DFT results

formula; symmetry; system; experimental value; method; remark; result
Sb3Te4; No. 65; -; -; DFT-r2SCAN; -; DOS within ~0.4 eV of EF 0.362 states/eV per atom
Ba2SrReO6; No. 12; neutral Ba vacancy, 30-atom cell; -; r2SCAN+rVV10; -; DOS within ~0.4 eV of EF 0.374 states/eV per atom
Ta3Nb4; I4/mmm; (110) surface, 11.6 Å film; -; HSE12s; doubtful: it includes the strain energy of another functional's geometry; E_surf 2.5 J m-2
fergusonite YTaO4; No. 15; Rh replacing Y, 1 in 4; undoped YTaO4 (C2/c): optical gap 5.0 eV (single crystal, absorption edge from Tauc plots of polarized transmittance); DD-r2SCANH; -; "computed widest band gap in the vicinity of the Fermi level 4.080 eV; computed ε(lowest unoccupied) − ε(highest occupied) 4.080 eV"
Co9Se8; No. 139; -; -; rev-vdW-DF2; -; DOS within ~0.4 eV of EF 0.538 states/eV per atom
Hf4AlC2Te; P-6m2; neutral Hf-on-Al antisite, 32-atom cell, from the pure elements; -; PET-OMat-S (machine-learned potential); -; energy of formation 1.4 eV
MAX-phase Zr2InN; -; Bi replacing In, 1 in 8; -; SG4; -; DOS within ~0.4 eV of EF 0.425 states/eV per atom
(1 0 0)-oriented Sb2OS2 surface; No. 36; 5.8 Å film; -; DFT-PBEsol; doubtful: the cells may differ in a second way, such as a distortion that only some of them made, so their differences needn't come from the stated change; computed energy gap 0.8 eV
YIrAsO; No. 129; -; -; DFT-PBEsol; -; DOS within ~0.4 eV of EF 0.301 states/eV per atom
(0 0 1)-oriented RuPt2 surface; No. 139; 17.5 Å film; -; r2SCAN+SOC; -; work function 5.5 eV
(11-20)-oriented Co3PtNi2 surface; No. 156; 7.7 Å film; -; DFT-r2SCAN; -; computed energy gap 0.0 eV
MnCu3Al4; P4/mmm; -; -; DFT-HSE06; -; computed energy gap 0.0 eV
Ta3Nb2Fe; No. 65; -; -; DFT-PBEsol; -; "DOS within ~0.4 eV of EF 0.935 states/eV per atom; near-EF spin polarization 3.23 %; largest atomic spin magnetic moment 0.385 μB"
(11-20)-oriented Ru2CoNi surface; No. 166; 6.5 Å film; -; DFT-HSE06; -; "DOS within ~0.2 eV of EF 0.443 states/eV per atom; near-EF spin polarization -14.86 %; largest atomic spin magnetic moment 2.273 μB"
Rb2NbCl6; No. 225; Br replacing Cl, 1 in 24; -; SOGGA; -; DOS within ~0.4 eV of EF 0.791 states/eV per atom
La3AgAl3Ge2; No. 157; -; -; DFT (LDA); -; DOS within ~0.4 eV of EF 0.442 states/eV per atom
Ti4Au4AlTl3; No. 215; -; -; DFT-HSE06; -; "Voigt–Reuss–Hill shear modulus 42.85 GPa; VRH Young's modulus 114.8 GPa; mixing energy relative to TiAuAl and TiAuTl in the F-43m structure -6.293 meV per atom; Voigt-Reuss-Hill Poisson ratio ν_VRH 0.340; longitudinal sound speed in the polycrystalline material 4.013 km/s; S-wave velocity of the polycrystalline material 1.978 km/s"
(1 1 0)-oriented CaHfNi2 surface; No. 123; 9.1 Å film; -; DFT-PBEsol; -; work function 3.3 eV
Pd2Ni; -; thin film exposing the (001) face, about 12 Å thick ({110} on the underlying cubic axes); -; mBEEF; -; work function 4.4 eV
Hf4TiC2N3; No. 71; S replacing C, 1 in 6; -; r2SCAN+SOC; doubtful: it includes the strain energy of another functional's geometry; ΔE_sub 1.0 eV
δ-Al3Ni2; -; -; a = 4.04 Å (δ, hP5); DFT-r2SCAN; -; "cell parameter a 3.996 Å; unit-cell edge length c 4.886 Å"
(10-11)-oriented Sn4SbP2 surface; No. 166; 10.5 Å film; -; DFT-r2SCAN; -; "nearest-neighbor distance averaged over all atoms 2.722 Å; separation of the film's two opposite outermost atomic planes 9.569 Å; min. internuclear distance 2.558 Å"
SiGeS2; No. 8; -; -; RPA@r2SCAN; -; mixing energy relative to SiS and GeS in the Cmc21 structure 10.42 meV per atom
W2Mo3Se10; -; 2D form; -; HISS; -; EA 3.8 eV